First-principles data

When hexagonal LiMgSb (P63mc, No. 186) is calculated with PET-OMat-S+D3(BJ) (machine-learned potential), the cell volume per atom is 23 Å³/atom.
We ran OFR2 on tetragonal CaAg2Ge2 (I4/mmm, No. 139) (uniaxial strain ε = +1% along [110]) and found that its cell volume per atom is 20 Å³/atom. Experiment gives unstrained CaAg2Ge2 (I4/mmm) a volume of 20.49 Å³/atom (diffraction).
When V3Mo5 (P4/mmm) (-1.5% biaxial strain in the (001) plane) is calculated with HSE06, the cell volume per atom is 14 Å³/atom.
When BiScSeTe2 (R-3m) is calculated with rVV10, the cell volume per atom is 31 Å³/atom.
When monoclinic AlB3SbAs3 (Pm, No. 6) is calculated with AM05, the cell volume per atom is 17 Å³/atom.
When monoclinic KLiTl2O2 (Cm, No. 8) is calculated with r2SCAN, the cell volume per atom is 21 Å³/atom.
When monoclinic hafnium trisulfide (HfS3) (P21/m, No. 11) (uniaxial strain ε = -1.5% along [010]) is calculated with r2SCAN+D3(BJ), the cell volume per atom is 20 Å³/atom.
We ran LDA on rhombohedral MgHgZn2S4 (R3m, No. 160) and found that its cell volume per atom is 21 Å³/atom.
We ran r2SCAN+rVV10 on rock-salt PbTe (Fm-3m) and found that its cell volume per atom is 34 Å³/atom. In the lab, it shows a volume of 33.73 Å³/atom (diffraction).
When La2Ru2GeSi (P4mm) (at 2 GPa) is calculated with PBEsol, the cell volume per atom is 21 Å³/atom.
We ran MS-B86bl on tetragonal AgAlSiSe4 (I-4, No. 82) (uniaxial strain ε = +2% along [001]) and found that its cell volume per atom is 26 Å³/atom.
We ran SCAN+rVV10 on cubic Ca4Pt (Pm-3m, No. 221) and found that its cell volume per atom is 36 Å³/atom.
We ran PBEsol on monoclinic AgBS2 (C2/c, No. 15) and found that its cell volume per atom is 19 Å³/atom.
When W2Ru3Pt3 (P-6m2) is calculated with LDA, the cell volume per atom is 14 Å³/atom.
When trigonal PtSnTe3S (P3m1, No. 156) (uniaxial strain ε = -0.5% along [11-20]) is calculated with r2SCAN+D3(BJ), the cell volume per atom is 26 Å³/atom.
When triclinic Si3CO8 (P1, No. 1) is calculated with r2SCAN, the cell volume per atom is 14 Å³/atom.
When cubic niobium monoxide (NbO) (Pm-3m, No. 221) (uniaxial strain ε = -0.5% along [111]) is calculated with PBEsol, the cell volume per atom is 12 Å³/atom. Experimentally, unstrained NbO (Pm-3m) has a volume of 12.44 Å³/atom (diffraction).
When ZnSeF (C2) (+0.8% biaxial strain in the (001) plane) is calculated with r2SCAN, the cell volume per atom is 21 Å³/atom.
When CaNiAgSi2 (I-4m2) is calculated with MS-B86bl, the cell volume per atom is 17 Å³/atom.
When rhombohedral potassium hexafluoroosmate(V) (KOsF6) (R-3m, No. 166) is calculated with SevenNet-l3i5 (machine-learned potential), the cell volume per atom is 16 Å³/atom. In experiments on KOsF6 (R-3), the volume is 15.14 Å³/atom (diffraction).
When cubic NaSrAs (F-43m, No. 216) is calculated with HSE06, the cell volume per atom is 31 Å³/atom. In the lab, NaSrAs (P-62m) shows a volume of 27.04 Å³/atom (diffraction).
When orthorhombic La2IrNi2 (Immm, No. 71) is calculated with PET-OMat-S (machine-learned potential), the cell volume per atom is 20 Å³/atom.
When RbScSe2 (R-3m) is calculated with PET-OMAD-S (machine-learned potential), the cell volume per atom is 27 Å³/atom.
We ran MACE-MPA-0 (machine-learned potential) on orthorhombic Zr2Nb2CN3 (Cmmm, No. 65) and found that its cell volume per atom is 12 Å³/atom.
We ran LDA on monoclinic Cs2ScAlTe4 (C2, No. 5) and found that its cell volume per atom is 38 Å³/atom.
We ran OFR2 on Hf3Zn2In (P4/mmm) (+1% uniaxial strain along [001]) and found that its cell volume per atom is 19 Å³/atom.
When trigonal Cd3ZnS3Te (P3m1, No. 156) is calculated with LDA, the cell volume per atom is 25 Å³/atom.
We ran SevenNet-l3i5 (machine-learned potential) on cubic La2CuGe (Fm-3m, No. 225) and found that its cell volume per atom is 25 Å³/atom.
When tetragonal magnesium germanium phosphide (MgGeP2) (I-42d, No. 122) is calculated with HISS+SOC, the cell volume per atom is 22 Å³/atom.
When rhombohedral SrCdSn2O6 (R3, No. 146) is calculated with r2SCAN, the cell volume per atom is 13 Å³/atom.
When LaAuZn2Sn (Imm2) is calculated with PBEsol, the cell volume per atom is 21 Å³/atom.
When hexagonal HfCuIn (P63/mmc, No. 194) is calculated with MACE-MPA-0 (machine-learned potential), the cell volume per atom is 18 Å³/atom.